DFT results

At the PET-OMat-S (machine-learned potential) level, a (001)-oriented MnFe₂Co₂ surface (C2/m) (4.4 Å film) shows a surface energy σ of 2.75 J/m².

Measurements on Ta2O5 (phase not stated) find an electron affinity of 3.2 eV. According to r²SCAN, a (010)-oriented Ta₂O₅ surface (Cmmm) (13.0 Å film) has an electron affinity χ of 4.49 eV.

At the MACE-MPA-0 (machine-learned potential) level, a neutral As vacancy in InGaPAs (Pmm2) (32-atom cell, from the pure elements) shows a defect formation energy of 1.99 eV.

At the rev-vdW-DF2 level, the neutral Si(Ge) defect (site 6 of 8) in SnSi₃Ge₄ (P1) (32-atom cell, from the pure elements) (remark: doubtful: it includes the strain energy of another functional's geometry) shows a defect formation energy of 0.03 eV.

According to RPBE, TaNbN₂ (P6̄) has a cell volume per atom of 11.8 Å³ per atom.

At the SevenNet-0 (machine-learned potential) level, MnCoFe4O8 (F-43m) shows a cell volume per atom of 11.4 Å³ per atom.

At the GGA-PBE level, Sn₂SiGeO₈ (Immm) shows a vt (polycrystal) of 4.157 km s⁻¹ and a Debye temperature from elastic wave velocities of 625.0 K.

At the DFT-LDA level, the neutral Zr(Ti) defect in ZrTiSi₄ (Amm2) (30-atom cell, from the pure elements) shows a defect formation energy of -0.12 eV.

According to GGA-PBEsol, the (10-10) surface of Co3Cu3Al2 (R-3m) (5.8 Å film) has a surface energy σ of 2.27 J/m².

At the r²SCAN level, P substituting for C (next to 2 Mo and 4 W) in WMoC (P21212) (12.5% P) (remark: doubtful: the average over energy may be far from the value at the Fermi level itself, and can even change the other way) shows a N(E) within ~0.4 eV of EF of 0.534 states/eV per atom.

At the HSE06@PBE level, a (010)-oriented SnGeTe₂ surface (Cm) (8.6 Å film) shows a calculated band-gap energy of 1.09 eV.

According to r²SCAN, the Sn(Mo) defect (site 2 of 2) in δ-MoN (P6₃mc) (12.5% Sn) has a lattice parameter a of 5.785 Å, a unit cell dimension c of 5.768 Å, a mean distance between the dopant and its 6 nearest neighbours of 2.297 Å and a relative change in mean atomic volume of 3.567 %.

According to GGA-PBEsol, Ti₇WC₄ (R3m) (remark: doubtful: the average over energy may be far from the value at the Fermi level itself, and can even change the other way) has a N(E) within ~0.4 eV of EF of 0.617 states/eV per atom.

At the DFT-LDA level, the neutral Fᵢ defect in HfSnSe₄ (P3̄m1) (24-atom cell, from the pure elements) (remark: doubtful: it includes the strain energy of another functional's geometry) shows a defect formation energy of -2.27 eV.

According to PET-OMat-S (machine-learned potential), CoCuAl₂ (P4/mmm) has a GH of 66.28 GPa, an E_Hill of 171.8 GPa, an elastic constant C11 of 192.6 GPa, an elastic constant C12 of 115.9 GPa, an elastic constant C13 of 120.9 GPa and an elastic constant C33 of 164.1 GPa.

At the PET-OMat-S (machine-learned potential) level, the neutral v(Lu) defect in LuTe₂ (P4/nmm) (24-atom cell, Te-rich) shows a defect formation energy of 0.03 eV.

According to GGA-PBEsol, the neutral v(Fe) defect in FePI (Pmn2₁) (24-atom cell) (remark: doubtful: the moment doesn't fit the electron count, so bands are partly filled on this k-mesh) has a total spin moment ms of the cell of 1.653 μB and a maximum atom-resolved spin moment of 0.302 μB.

At the HSE06@PBE level, Ga₂Al₂GeO₈ (Cm) shows a calculated widest gap in the density of states around EF of 4.513 eV and a calculated energy separation between the highest filled and lowest empty states of 4.513 eV.

As measured, Ca2N (R-3m) has a work function of 3.5 eV (photoemission). At the GGA-PBE level, a (112̄0)-oriented Ca₂N surface (R3̄m) (5.4 Å film) shows a work function of 2.42 eV.

According to DFT-LDA, P substituting for Se in Sn4S5Se2Te (Cm) (1 in 4) has a calculated energy separation between the highest filled and lowest empty states of 0.000 eV.

At the PET-OMAD-S (machine-learned potential) level, a neutral Zn vacancy (site 2 of 3) in BeZn3S4 (R3m) (32-atom cell, from the pure elements) shows a defect formation energy of 3.97 eV.

At the GGA-PBEsol level, a (112̄0)-oriented CGeSi₆ surface (P3m1) (7.4 Å film) shows an electron affinity χ of 4.35 eV.

At the PW91 level, a (112̄0)-oriented CaIn₂P₂ surface (P6₃/mmc) (4.0 Å film) shows an IP of 4.14 eV.

At the GGA-PBEsol level, a (112̄0)-oriented Ti₄C₃N surface (R3̄m) (7.6 Å film) shows a N(E) within ~0.2 eV of EF of 0.332 states/eV per atom.

At the HSE06@PBE level, the (11-20) surface of In2GaAlN4 (P3m1) (8.4 Å film) shows a calculated band-gap energy of 1.65 eV.

At the HSE level, a sheet of YF shows a calculated band-gap energy of 0.00 eV.

When undoped ScN (Fm-3m) is measured, the band gap is 0.9 eV. According to r²SCAN, the neutral v(Sc) defect in rock salt ScN (Fm3̄m) (32-atom cell) (remark: doubtful: the moment doesn't fit the electron count, so bands are partly filled on this k-mesh) has a calculated widest gap in the density of states around EF of 0.675 eV and a calculated energy separation between the highest filled and lowest empty states of 0.000 eV.

According to HSE06@PBE, a sheet of HfPt₂S₆ (P3̄1m) (2 layers) has an electron affinity χ of 4.51 eV.

At the r²SCAN level, a (001)-oriented GaAl₂ surface (Immm) (17.4 Å film) shows a N(E) within ~0.2 eV of EF of 0.438 states/eV per atom.

According to DFT-LDA, In₂ScGaAl₄O₁₂ (P1) has a harmonic mean of the directional hole effective masses of 6.055 m₀.

According to optB88-vdW, Sb substituting for Pb in Pb2HfTiO6 (P4mm) (1 in 8) (remark: doubtful: it includes the strain energy of another functional's geometry) has a ΔE_sub of 1.93 eV.

According to revPBE+D3(BJ), Al substituting for Zn in Mg4ZnO5 (R-3m) (1 in 4) (remark: doubtful: it includes the strain energy of another functional's geometry) has a ΔE_sub of -0.89 eV.